[RPBE] orthorhombic TiMoCo (Ima2, #46), biaxially strained by +2.4% in the (100) plane, cell otherwise fixed: computed band gap = 0.00 eV
[rigid-ion Morse (force field)] tetragonal perovskite barium titanium oxide, under biaxial strain of -2.4% in the (110) plane (remark: doubtful): volume = 12.4 Å³ per atom [experiment: unstrained BaTiO3 (P4mm): volume 12.85 Å³/atom (diffraction)]
[LDA] PtCu3 (Pm-3m): volume = 11.9 Å³ per atom
[PBE] orthorhombic TiPtSiGe (Pmc2_1, #26), under biaxial strain of +4.5% in the (001) plane: density of states within about 0.2 eV of the Fermi level = 0.581 states/eV per atom, energy relative to the unstrained cell = 26.34 meV/atom, mean in-plane stress, positive in tension = 5.737 GPa
[PBEsol] hexagonal Li2TiMoO4 (P-6m2, #187): density = 5.180 g/cm³, mean distance to the nearest neighbour = 2.048 Å, lattice constant a = 2.805 Å, lattice constant c = 10.43 Å, mean distance from the Ti site to its 6 nearest neighbours = 2.046 Å
[vdW-DF-cx] BP (P63/mmc), -0.5% uniaxial strain along [1-100]: energy relative to the unstrained cell = 0.450 meV/atom, uniaxial stress, positive in tension = -1.856 GPa
[PET-OMat-S (machine-learned potential)] GaIn3Sb4 (Amm2): energy of formation = -0.11 eV per atom
[r²SCAN] In3Al3P3Sb2As (Pmm2): volume = 26.1 Å³ per atom
[MACE-MPA-0 (machine-learned potential)] hexagonal BN (boron nitride) (P6_3/mmc, #194), NiAs-type starting geometry (remark: doubtful: it includes the strain energy of another functional's geometry): energy relative to the Fmm2 structure = 1704 meV/atom
[PBEsol] TiVO4 (Pmn21), +1.5% biaxial strain in the (001) plane: lattice constant a = 2.917 Å, lattice constant b = 9.308 Å, lattice constant c = 4.483 Å, density = 4.442 g/cm³, mean distance to the nearest neighbour = 1.904 Å, shortest distance from Ti to its first shell of neighbours = 1.924 Å
[PBE+D2] trigonal Mo2SeTe3 (P3m1, #156), under 4 GPa: computed band gap = 0.29 eV
[PBE] orthorhombic TiRuO4 (Cmmm, #65), under biaxial strain of +3% in the (100) plane: lattice constant a = 6.482 Å, lattice constant b = 6.862 Å, lattice constant c = 3.057 Å, density = 5.200 g/cm³, mean distance to the nearest neighbour = 1.995 Å, shortest distance from O to its first shell of neighbours = 1.970 Å
[HSE06@PBE] trigonal W2Mo2S3Se5 (P3m1, #156), under biaxial strain of -2% in the (0001) plane: computed band gap = 1.09 eV
[vdW-DF-cx] TaSnPtS6 (P3m1), at 1 GPa: volume = 19.6 Å³ per atom
[PBE] tetragonal CaOsO3 (I4/mcm, #140), +2.25% uniaxial deformation along [110]: density of states within about 0.2 eV of the Fermi level = 0.519 states/eV per atom, energy relative to the unstrained cell = 3.020 meV/atom, uniaxial stress, positive in tension = 3.877 GPa
[PBEsol] tetragonal ScAlN2 (P4/mmm, #123), under biaxial strain of +1.6% in the (110) plane: volume = 10.2 Å³ per atom